Calculated properties

monoclinic ordered AgSnSi₀.₅Ge₀.₅Se₄ (C2) was studied in TM (remark: doubtful: it includes the strain energy of another functional's geometry), where its formation energy from the elements equals -0.2 eV per atom.
Within LDA, orthorhombic ScHfAg (Pnma) (remark: doubtful: it includes the strain energy of another functional's geometry) is found to have a formation energy from the elements of -0.1 eV per atom.
a (112̄0)-oriented hexagonal Nb₄GaC₂P surface (P6̄m2) (4.8 Å film) was studied in optB88-vdW (remark: doubtful: it includes the strain energy of another functional's geometry), where its surface energy γ equals 2.6 J/m².
hexagonal Hf₂PdAl₃ (P6₃/mmc) was studied in r²SCAN, where its a-axis lattice constant equals 5.297 Å and its c-axis length equals 8.328 Å.
Within HSE06, oxygen-site hydrogen (HO) (site 2 of 4) in orthorhombic Ba₄Ti₃O₁₀ (Fmm2) (1 in 20) is found to have a computed gap between the highest occupied and lowest unoccupied levels of 0.000 eV.
Tungsten-site rhodium (RhW) in 2H-tungsten(IV) sulfide (1 in 8) was studied in r²SCAN+D3(BJ), where its energy of substitution equals 4.0 eV.
Within PET-MAD-S 1.6 (machine-learned potential), sulfur-site phosphorus (PS) (next to 5 Pb and 1 Sn) in monoclinic Pb₄SnS₅ (C2/m) (1 in 15) is found to have an energy of substitution of 1.4 eV.
a (010)-oriented orthorhombic LaTaN₂O surface (Pmc2₁) (11.3 Å film) was studied in HISS, where its computed min. direct gap equals 3.281 eV. Experiment gives bulk LaTaN2O (alloy, Imma) a band gap of 2.0 eV (optical measurement).
A neutral iron vacancy defect (VFe) (next to 4 Fe and 6 Ga) in monoclinic ScFe₅Ga₇ (Cm) (26-atom cell) was studied in r²SCAN, where its average outward movement of the atoms coordinating the defect site equals -0.015 Å and its maximum change in position of a host atom equals 0.079 Å.
Within PBEsol, tetragonal ZrPbO₄ (I4₁/a) is found to have a Debye temperature (elastic) of 316.6 K.
Within r²SCAN, chromium-site cadmium (CdCr) in cubic CrRh₃ (Pm3̄m) (1 in 8) (remark: doubtful: it includes the strain energy of another functional's geometry) is found to have an energy of substitution of 0.9 eV.
tetragonal YbCuAs₂ (P4/nmm) was studied in r²SCAN+SOC, where its density of states within about 0.2 eV of the Fermi energy equals 1.867 states/eV per atom.
The (11-20) surface of BeZnS2 (Cm) (7.2 Å film) was studied in MS1, where its VBM depth below vacuum equals 6.5 eV.
A neutral native hafnium interstitial (Hfᵢ) in tetragonal Hf₅Co₂Au (I4/mcm) (32-atom cell, from the pure elements) was studied in HSE06 (remark: doubtful: it includes the strain energy of another functional's geometry), where its defect formation enthalpy ΔH_f equals 2.8 eV.
rhombohedral ordered ZnAl₁.₅Ga₀.₅Se₄ (R3̄m) was studied in r²SCAN, where its polycrystalline longitudinal sound velocity equals 4.972 km s⁻¹, its polycrystalline transverse sound velocity equals 2.712 km s⁻¹ and its Debye temperature (elastic) equals 324.6 K.
Within r²SCANh, nitrogen-site phosphorus (PN) (next to 4 Hf) in orthorhombic LaCuHf₂N₄ (Cmcm) (1 in 16) is found to have a computed max. energy gap near E_F of 1.016 eV and a computed gap between the highest occupied and lowest unoccupied levels of 1.016 eV.